crystal	space group	method	E_f [eV/atom]	expt.
LaHfRh	P4/nmm	r2SCAN+rVV10	-0.62	-
Cs2Cr3Te6	C2/m	r2SCAN	-0.72	-
SmCo3B2	P6/mmm	r2SCAN	-0.35	-
Ba3ZnO4	R-3c	r2SCANh	-2.50	-
YAgW2O8	C2/m	HSE06	-2.29	-
Ge2Se3	R-3m	vdW-DF3-opt2	-0.20	-
Ba3Hf2O7	I4/mmm	PBE0	-3.35	-
DyCuGa3	I-4m2	r2SCAN	-0.53	-
HgTeSe2	C2/m	HSE06+D3	-0.13	-
GdZnSi3	Cmmm	r2SCAN+rVV10	-0.23	-
LaFeSi	P4/nmm	revTPSS	-0.60	-
CaZn2O3	Cmc2_1	r2SCAN	-2.12	-
HfMoGe	Pnma	r2SCAN	-0.59	-
Ni7Al	I4/mmm	r2SCAN	-0.20	-
MgHg2Se3	Imm2	r2SCAN+rVV10	-0.62	-
β-Si3N4	-	HSE06	-1.19	formation enthalpy -828 kJ/mol, or -1.226 eV/atom (powder, 298.15 K, fluorine combustion calorimetry)
TaNb2VTe8	P-1	r2SCAN	-0.48	-
ThCoSn	P-62m	r2SCAN	-0.43	-
Ho3Zr2Sn3	P6_3/mcm	r2SCAN	-0.75	-
Cu2HgGeTe2Se2	C2	r2SCAN+rVV10	-0.20	-
ThOs2SiC	Cmcm	r2SCAN	-0.58	-
BaMg2Al2N4	Cm	r2SCANh	-1.21	-
Ba4HfO6	R-3c	r2SCAN	-3.12	-
Bi4InTe7	P-3m1	r2SCAN+rVV10	-0.28	-
rutile-type VF2	-	r2SCAN	-3.04	-
Ba4Y2Fe2O11	Pmc2_1	r2SCAN+U	-2.82	-
MnBO3	C2/c	r2SCAN	-2.32	-
SrPd2Ga2	P4/nmm	r2SCAN	-0.75	-
Sc2Si	Pnma	r2SCAN+rVV10	-0.68	-
Hf2Mn3Si	P6_3/mmc	r2SCAN	-0.41	-
CdGa4Sb4Se	R3m	r2SCAN	-0.34	-
MgFeO4	P2/c	r2SCAN	-1.56	-